Task: estimate the r2SCAN+rVV10 result for AgCu$_2$Ru$_3$ (#156) (using the Ru$_3$Ir$_2$Ag cell parameters).
Answer: net magnetization 0.22 μ_B/atom

Q: What does r2SCAN give for Ge$_2$NbTiY$_2$ (#115) (remark: doubtful: two programs disagree under PBEsol)?
A: The net magnetization is 0.13 μ_B/atom.

Q: What does optB86b-vdW give for AuCNiY$_2$ (#123) (using the Y$_2$NiCuC cell parameters)?
A: The net magnetization is 0.00 μ_B/atom.

Task: estimate the r2SCAN+rVV10 result for Pt$_2$Se$_4$Te$_2$Ti (#164) (uniaxial strain ε = -2% along [11-20]).
Answer: net magnetization 0.03 μ_B/atom

Task: estimate the OFR2 result for MoS$_3$TaTe (#156) (+2% equibiaxial strain in (0001), other strain components zero).
Answer: net magnetization 0.12 μ_B/atom

Q: What does PBEsol give for As$_2$Cr$_3$O$_2$Sr$_2$ (#119) (biaxial ε$_∥$ = -2%, (001) plane)?
A: The net magnetization is 0.38 μ_B/atom.

As measured, unstrained Co2GaHf (Fm-3m) has a saturation moment per atom of 0.15 μB.
Task: estimate the AM05 result for L21 Co$_2$GaHf (uniaxial strain ε = -1% along [111]).
Answer: net magnetization 0.23 μ_B/atom

Q: What does LAK give for MnRh (#221) (remark: not the ground state)?
A: The net magnetization is 0.00 μ_B/atom.

Q: What does PBEsol+SOC give for Pt7Ni2 (P-31m) (+2.4% biaxial strain in the (11-20) plane)?
A: The net magnetization is 0.32 μ_B/atom.

Task: estimate the mBEEF result for CaGe$_2$MnNi (#119).
Answer: net magnetization 0.69 μ_B/atom

Q: What does LDA give for Cd$_2$MnSe$_3$ (#186) (using the Cd$_2$MnS$_3$ cell parameters)?
A: The net magnetization is 0.81 μ_B/atom.

Task: estimate the r2SCAN+rVV10 result for Mn$_2$O$_8$Sr$_3$ (#166).
Answer: net magnetization 0.31 μ_B/atom

Q: What does SOGGA give for AlB2-type chromium diboride (biaxial ε$_∥$ = +2.25%, (11-20) plane)?
A: The net magnetization is 0.22 μ_B/atom.

Task: estimate the LDA result for S$_2$Te$_2$TiW (#187) (uniaxial strain ε = +2% along [11-20]).
Answer: net magnetization 0.00 μ_B/atom

Task: estimate the HISS result for tetragonal erbium disilicide (remark: doubtful: it relaxed to a cell whose proportions differ from the given one's by over 8%).
Answer: net magnetization 0.70 μ_B/atom

Task: estimate the PBEsol result for FePtNi2 (P4/mmm).
Answer: net magnetization 1.19 μ_B/atom

Task: estimate the PBEsol+SOC result for Mn2IrB2 (Cmmm).
Answer: net magnetization 1.03 μ_B/atom

Q: What does WC give for Ca2LaRuO6 (P-1) (remark: not the ground state)?
A: The net magnetization is 0.30 μ_B/atom.

Experimentally, unstrained Co2MnSn (Fm-3m) has a saturation moment per atom of 1.27 μB.
Task: estimate the r2SCAN+rVV10 result for Co$_2$MnSn (#225) ([110], [001] shear strain component = +1.12%).
Answer: net magnetization 1.30 μ_B/atom

Task: estimate the r2SCAN result for CrCuTe$_4$ (#10) (using the CrAuTe$_4$ cell parameters).
Answer: net magnetization 0.50 μ_B/atom

Q: What does r2SCAN give for Co$_3$LuScTi (#12) (remark: doubtful)?
A: The net magnetization is 0.24 μ_B/atom.

Q: What does PBEsol+SOC give for Mn2FeNi9 (P-3m1)?
A: The net magnetization is 1.22 μ_B/atom.

Q: What does PBEsol+SOC give for CoPdAg2In (P3m1) (+1.6% biaxial strain in the (0001) plane)?
A: The net magnetization is 0.39 μ_B/atom.

Task: estimate the PBEsol result for BPbTi$_3$ (#221) (using the Ti$_3$GaB cell parameters).
Answer: net magnetization 0.00 μ_B/atom